DFT results

CdI2-type magnesium iodide by GW (G₀W₀@PBE) => calculated electronic band gap 5.0 eV
AgInS2 (Fdd2) by PBEsol => calculated electronic band gap 0.3 eV [lab value: AgInS2 (chalcopyrite, I-42d): band gap = 1.9 eV (298 K, low-temperature form)]
dhcp palladium (P63/mmc), (0001) in-plane biaxial strain of +1% by WC => calculated electronic band gap 0.0 eV [lab value: unstrained Pd (phase not stated): band gap = 0 eV (a metal, no gap)]
NaLiMn3O6 (C2) by HSEsol => calculated electronic band gap 2.1 eV
rhombohedral SrSc2SnO6 (R32), pressurized to 12 GPa by PBE => calculated electronic band gap 1.4 eV
tetragonal SrAl2HfO6 (P4/mmm), pressurized to 1.5 GPa by PBE0@PBE => calculated electronic band gap 4.6 eV
Ga3AlN4 (P3m1) by PBE+D3(BJ) => calculated electronic band gap 2.4 eV [lab value: Ga3AlN4 (alloy, P63mc): band gap = 3.95 eV (film, 106 nm, 300 K, spectroscopic ellipsometry)]
VHfS2Se2, sheet by HSE06 => calculated electronic band gap 0.0 eV